Computed values

HSE06 gives Mg3Zn3S5Se in P1 (-2.4% uniaxial strain along [100]) a computed E_gap of 3.65 eV.
PBEsol gives tetragonal SnTiBa2S6 in P4mm, #99 a volume of 24.3 Å3/atom.
PET-OMAD-S (machine-learned potential) predicts that tetragonal Zn7MgTe8 in I-42m, #121 (remark: without LO-TO splitting) has a top zone-centre optical mode of 272 cm-1.
AM05 gives Pb2SiO4 in Pnma a computed minimum vertical band gap of 3.289 eV.
HSE06 predicts that orthorhombic WNb11 in Immm, #71 (at 20 GPa) has a computed E_gap of 0.00 eV.
PBEsol predicts that tetragonal IrBaNa2O4 in I-4m2, #119 has an E_form of -1.60 eV per atom.
LDA predicts that tetragonal GaNi3Ir4 in I4/mmm, #139 has an electronic density of states near the Fermi level (within about 0.2 eV) of 1.200 states/eV per atom.
MACE-MPA-0 (machine-learned potential) gives orthorhombic Al7Ni5 in Amm2, #38 a lowest zone-center optical phonon frequency (negative if imaginary) of 76.67 cm-1.
PBEsol predicts that tetragonal ScLaOS2 in P4/nmm, #129 has a reflectance R at λ = 589 nm of 30.28 %, a refractive index at a wavelength of 589 nm of 3.433, an optical extinction coefficient at a wavelength of 589 nm of 0.213, a refractive index at a wavelength of 193 nm of 2.080 and an optical extinction coefficient at a wavelength of 193 nm of 1.562.
PBEsol predicts that CF-type monocalcium aluminate (+1.5% biaxial strain in the (001) plane) has a volume of 9.6 Å3/atom. As measured, unstrained CaAl2O4 (P21/c) has a volume of 12.73 Å³/atom (diffraction).
HSE06 gives monoclinic Ge5S2SeTe2 in C2/m, #12 a computed minimum vertical band gap of 0.475 eV.
SevenNet-0 (machine-learned potential) predicts that orthorhombic AgIrHf in Cmcm, #63 (on the lattice of HfIrCu) has a G_Hill of 28.99 GPa, a modulus of elasticity (Hill average) of 83.09 GPa, a VRH Poisson's ratio of 0.433, a polycrystalline longitudinal sound velocity of 3.874 km/s, an isotropic aggregate VS of 1.331 km/s and an elastic Debye temperature θD of 178.1 K.
HSE06 gives cubic RuMg2H6 in Fm-3m, #225 (+1% uniaxial strain along [111]) a computed minimum vertical band gap of 4.554 eV, an energy relative to the unstrained structure of 0.271 meV per atom and a tension-positive uniaxial stress of 1.346 GPa.
r2SCAN gives MnFe8Pt2Pd in Amm2 (remark: not the ground state) a volume of 13.3 Å3/atom.
SG4 gives Sr3GeO in Pnma a median energy of optical excitations of 1.842 eV.
PET-OMAD-S (machine-learned potential) gives Mg2RuGa in P63/mmc a K0 of 89 GPa.
r2SCAN predicts that CdO in Fm-3m (-0.8% biaxial strain in the (001) plane) has a mass density of 8.153 g/cm³, a mean nearest-neighbour distance of 2.343 Å, a minimum first-shell distance around O of 2.343 Å, a longest O bond length in the first coordination shell of 2.382 Å and a (001) out-of-plane strain of 0.819 %. As measured, unstrained CdO (rock-salt, Fm-3m) has a density of 8.15 g/cm³.
PBEsol predicts that CaYAu2Sn2 in P-3m1 has a lowest zone-center optical phonon frequency (negative if imaginary) of -67.22 cm-1.
RPA@r2SCAN gives tetragonal W7Ta in P4/mmm, #123 an E_form of -0.05 eV per atom.
LDA gives trigonal Zn3Pd2 in P-3m1, #164 (+2% biaxial strain in the (0001) plane) a volume of 15.4 Å3/atom.
Stillinger-Weber (force field) predicts that orthorhombic Hg2CdS2Se in Cmc21, #36 has a K0 of 61 GPa.
HSE06 gives Ruddlesden-Popper ZrBa2O4 an a of 4.187 Å, a lattice parameter c of 13.42 Å, a mass density of 6.069 g/cm³ and a mean nearest-neighbour distance of 2.249 Å. In experiments on it, a = 4.205, c = 13.587 Å (diffraction).
MACE-MPA-0 (machine-learned potential) gives orthorhombic In2Eu in Imma, #74 (on the lattice of EuCd2) (remark: doubtful: it relaxed to a cell whose proportions differ from the given one's by over 8%) a K0 of 40 GPa.
vdW-DF2 gives PdPtLiZn in I4/mmm (on the lattice of PdPtAuZn) an electronic density of states near the Fermi level (within about 0.2 eV) of 0.314 states/eV per atom.